Calculated properties

At the GGA-PBEsol level, orthorhombic Mg3 O8 V2 (Cmce) (-0.5% biaxial strain in the (001) plane) shows an E_strained − E_unstrained of 0.389 meV atom⁻¹ and an avg. in-plane stress (+ = tension) of -1.130 GPa. At the DFT-LDA level, monoclinic Pb1 Se1 Sn1 Te1 (P21/m) shows a mean atomic volume of 28.7 Å³ per atom. According to r²SCAN, triclinic Cu1 Hg1 In1 S3 (P1) has an a-axis length of 3.989 Å, a unit-cell edge length b of 5.680 Å, a lattice constant c of 6.961 Å, a mass density of 5.780 g/cm^3, an average distance from each atom to its closest neighbor of 2.369 Å and a mean separation ⟨d⟩ between sulfur and its 4 closest neighbors of 2.461 Å. According to GGA-PBEsol, chalcostibite CuSbS2 (Pnma) (-1.5% uniaxial strain along [100]) (remark: without LO-TO splitting) has a highest Γ-point phonon frequency of 344 cm-1. As measured, CuSbS2 (chalcostibite, Pnma) has a highest zone-centre phonon of 335 cm⁻¹ (film, Raman). At the GGA-PBEsol level, Ba2AuP (R3m) shows a transverse acoustic velocity v_T in polycrystalline form of 1.522 km s⁻¹ and a Debye temperature from elastic constants of 154.8 K. According to HSE, hexagonal Ga1 Hf1 Ni1 Pt1 (P-6m2) has a D(E) averaged from about 0.2 eV below to about 0.2 eV above E_F of 0.348 states/eV per atom. According to r2SCAN+D3(BJ), GaI2 (C2/m) (remark: doubtful: it relaxed to a cell whose proportions differ from the given one's by over 8%) has a mean atomic volume of 41.8 Å³ per atom. In experiments on GaI2 (R3c), the volume is 39.97 Å³/atom (diffraction). According to r²SCAN, tetragonal Ag1 Li2 P1 S4 (I-42m) has a mean atomic volume of 19.9 Å³ per atom.